Calculated properties

* cubic Rb$_2$AuRhF$_6$ (space group Fm$\bar{3}$m, no. 225), in the unit cell of Rb$_2$AgRhF$_6$: M08-SO calculated smallest direct gap 6.242 eV
* orthorhombic SrSn$_2$Se$_3$ (space group Immm, no. 71), under uniaxial strain of -2.4% in the [010] direction: GGA-PBEsol calculated smallest direct gap 0.491 eV
* monoclinic Cs$_2$Te$_5$ (space group C2/m, no. 12), in the unit cell of Rb$_2$Te$_5$: SCAN calculated smallest direct gap 0.876 eV
* hexagonal diamond Si, applied [0001]–[1$\bar{1}$00] shear of +2.25%: HISS calculated smallest direct gap 2.038 eV, hole mass (harmonic mean over directions) 0.262 m_e; vs measured: unstrained Si (Fd-3m): hole mass 0.49 m_e (300 K); unstrained Si (phase not stated): smallest direct gap 3.4 eV (4.2 K, at the Γ point)
* monoclinic NaHSe (space group P2$_1$/m, no. 11): BEEF-vdW calculated smallest direct gap 2.526 eV
* rhombohedral Na$_2$ZnSnCl$_6$ (space group R3, no. 146): WC calculated smallest direct gap 3.151 eV
* monoclinic C$_6$Cl$_4$BrNO (space group P2$_1$, no. 4): rVV10 calculated smallest direct gap 0.806 eV
* K2NiF4-type Ca$_2$GeO$_4$, biaxial ε$_∥$ = +0.75%, (001) plane: TASK calculated smallest direct gap 5.451 eV
* monoclinic N (space group P2$_1$, no. 4): DFT-LDA (remark: doubtful) calculated smallest direct gap 6.667 eV; vs measured: N2 (Pa-3): optical gap 8.5 eV (film, 6 K, VUV absorption)
* cubic Si$_3$N$_4$, biaxial ε$_∥$ = +1.5%, (111) plane: DD-RSH-CAM calculated smallest direct gap 5.057 eV, median energy of the optical transitions 12.27 eV; vs measured: unstrained Si3N4 (cubic spinel, Fd-3m): band gap 4.8 eV (powder, soft X-ray absorption and emission spectroscopy)
* Mg2LaTaO6 (space group R-3), +3% uniaxial strain along [11-20], other dimensions held: DD-RSH-CAM calculated smallest direct gap 6.890 eV
* CaC4O4 (space group I41/amd), +1.6% uniaxial strain along [100], other dimensions held: HSE calculated smallest direct gap 5.589 eV, energy relative to the unstrained cell 0.842 meV/atom, uniaxial stress, positive in tension 1.561 GPa
* orthorhombic BeZn$_2$SSe$_2$ (space group Imm2, no. 44): sX-LDA calculated smallest direct gap 3.013 eV
* triclinic C$_{16}$H$_8$F$_6$O$_6$S$_2$ (space group P$\bar{1}$, no. 2): HSE06+D3 calculated smallest direct gap 2.727 eV
* tetragonal MgZnHg$_2$Te$_4$ (space group I$\bar{4}$2m, no. 121), biaxial ε$_∥$ = +3%, (001) plane: HSE calculated smallest direct gap 1.040 eV, energy relative to the unstrained cell 8.126 meV/atom, mean in-plane stress, positive in tension 1.297 GPa
* tetragonal LaAgSbF (space group P4/nmm, no. 129), under uniaxial strain of -1% in the [001] direction: HSE calculated smallest direct gap 0.272 eV